First-principles data

CrTh₂N₃ in Immm, orthorhombic by r²SCAN => theoretical band gap 0.00 eV
La₃Th₉Sb₁₃Te₃ in R3, rhombohedral by HSE06 => theoretical band gap 0.34 eV
Sr₃LaScN₄ in P2₁/c, monoclinic by r²SCAN => theoretical band gap 1.57 eV
2H-SnS2 in P-3m1 by HSE06 => theoretical band gap 2.32 eV [observed: band gap = 2.14 eV (300 K, optical absorption)]
Zn₃CoO₄ in P3m1, trigonal by r²SCANh => theoretical band gap 1.34 eV
ordered AuGa₁.₅Al₀.₅ in P4/nmm, tetragonal by r²SCAN => theoretical band gap 0.00 eV
Ca₇Cu₁₇O₂₄ in Pmm2, orthorhombic by r²SCAN+U => theoretical band gap 1.55 eV
TaAsTe in Immm, orthorhombic by r²SCAN => theoretical band gap 0.00 eV
LiO₃ (lithium ozonide) in Imm2, orthorhombic by HSE06 => theoretical band gap 3.18 eV
Li₂₂Cu₄O₁₃ in C2/m, monoclinic by HSE06 => theoretical band gap 3.22 eV
V₂AsSe in P-6m2, hexagonal by r²SCAN+rVV10 => theoretical band gap 0.22 eV
Rb₈Cu₃Pd₉S₁₆ in P2/m, monoclinic by HSE06 => theoretical band gap 1.40 eV
TiGeO₄ in P2/c, monoclinic by r²SCAN => theoretical band gap 3.01 eV
SrY₃Pd₄Bi₅ in P-4m2, tetragonal, spin-unpolarized by r²SCAN => theoretical band gap 0.00 eV
AgCuSb₂Te₂S₂ in Cmc2₁, orthorhombic by HSE06 => theoretical band gap 0.00 eV
beta-gallium(III) nitride by r²SCAN => theoretical band gap 2.17 eV [observed: band gap = 3.27 eV (sphalerite)]
zinc-blende aluminium nitride by HSE06 => theoretical band gap 4.56 eV [observed: band gap = 5.4 eV (zincblende, indirect)]
MgSiO₂(CO₃) in P1, triclinic by r²SCAN+rVV10 => theoretical band gap 4.68 eV
MgAl₂O₄ (magnesium aluminum oxide) in R3m, rhombohedral by DD-r²SCANH => theoretical band gap 7.71 eV
AcAs in Fm-3m, cubic by G0W0 with spin-orbit coupling => theoretical band gap 0.36 eV
BaCo₂O₃ in I4₁/amd, tetragonal by HSE06 => theoretical band gap 2.89 eV
CuInSn2SiN4 in Pm by r²SCAN+rVV10 => theoretical band gap 0.00 eV
YTiF₇ in Pmmn, orthorhombic by HSE06 => theoretical band gap 5.91 eV
La₂MoO₆ in I-42m, tetragonal by SCAN => theoretical band gap 3.99 eV [observed: band gap = 3.65 eV (powder, absorption edge from reflection spectrum)]